We ran LDA on ordered WSe<sub>1.5</sub>Te<sub>0.5</sub> in P-6m2 (P3m1 ordered phase, 15% dissimilar pairs) (remark: doubtful: it includes the strain energy of another functional's geometry) and found that its energy difference ΔE with respect to the P3m1 arrangement having 6% dissimilar-atom pairs is 0.949 meV per atom. We ran PBEsol on Al4C2Ge in R3m (at 8 GPa) and found that its density of states N(E) averaged over approximately E<sub>F</sub> ± 0.2 eV is 0.358 states/eV per atom. We ran MACE-MPA-0 (machine-learned potential) on Al<sub>3</sub>GaIn<sub>2</sub>Sb<sub>6</sub> in Cm (remark: without LO-TO splitting) and found that its highest-frequency Γ mode without LO–TO splitting is 289 cm-1. We ran MACE-MPA-0 (machine-learned potential) on STO in P4mm (remark: without LO-TO splitting) and found that its highest-frequency Γ mode without LO–TO splitting is 548 cm-1. When SrTiO3 (cubic perovskite, Pm-3m) is measured, the highest zone-centre phonon is 546 cm⁻¹ (earlier experimental reports). We ran PBE0 on ZnLi<sub>2</sub>OSe in P4/mmm (uniaxial strain ε = -1.2% along [100]) and found that its theoretical band gap E<sub>g</sub> is 1.80 eV. We ran PET-OMat-S+D3(BJ) (machine-learned potential) on SnMg<sub>2</sub>SiN<sub>4</sub> in Aem2 and found that its arithmetic mean of the Voigt and Reuss shear moduli is 75.67 GPa, its VRH-averaged elastic modulus E is 193.1 GPa, its max. Γ phonon freq. (computed cell) is 895.6 cm-1 and its energy relative to the ordered I-4 structure is 38.60 meV per atom. When NiPtIr<sub>2</sub>Si<sub>4</sub> in Amm2 is calculated with PBEsol, the theoretical band gap E<sub>g</sub> is 0.00 eV. We ran r2SCAN on ordered AlSb<sub>0.25</sub>P<sub>0.75</sub> in P-43m and found that its wavenumber of the lowest-lying optical phonon at the Brillouin zone centre (negative if imaginary) is 109.9 cm-1.